As measured, Ba2MgReO6 (Fm-3m) has a = 8.085 Å (295 K, powder X-ray diffraction).
Q: What does PBE give for cubic double perovskite Ba2MgReO6?
A: The lattice constant a is 8.150 Å.

Task: estimate the PBEsol result for the (11-20) face of Ga2AlAsSb2 (P3m1) (8.5-Å-thick slab).
Answer: surface energy 0.56 J/m2

Task: estimate the r²SCAN+SOC result for the (100) face of WGeSi (I4mm) (4.9-Å-thick slab).
Answer: work function 4.90 eV

Task: estimate the rev-vdW-DF2 result for CrFeBr6 (R3) (remark: not the ground state).
Answer: lattice constant a 6.363 Å, lattice constant c 18.25 Å, density 4.571 g/cm³, mean distance to the nearest neighbour 2.509 Å and mean spacing of the layers 6.085 Å

Task: estimate the MACE-MPA-0 (machine-learned potential) result for ordered ZrSi0.5Ge1.5 (Cm).
Answer: volume 17.8 Å³/atom

In experiments on CdSe (P63mc), the ionisation energy is 6.62 eV (photoemission).
Q: What does PBEsol give for the (10-10) face of wurtzite CdSe (P6_3mc) (11.2-Å-thick slab)?
A: The ionization potential is 5.68 eV.

Q: What does PET-OMAD-S (machine-learned potential) give for NbW2Si6 (Fmmm) (remark: without LO-TO splitting)?
A: The highest zone-center phonon is 397 cm-1.

Q: What does HSE03 give for the (100) surface of In3NAs2 (Imm2) (8.0 Å film)?
A: The ionization potential is 5.39 eV.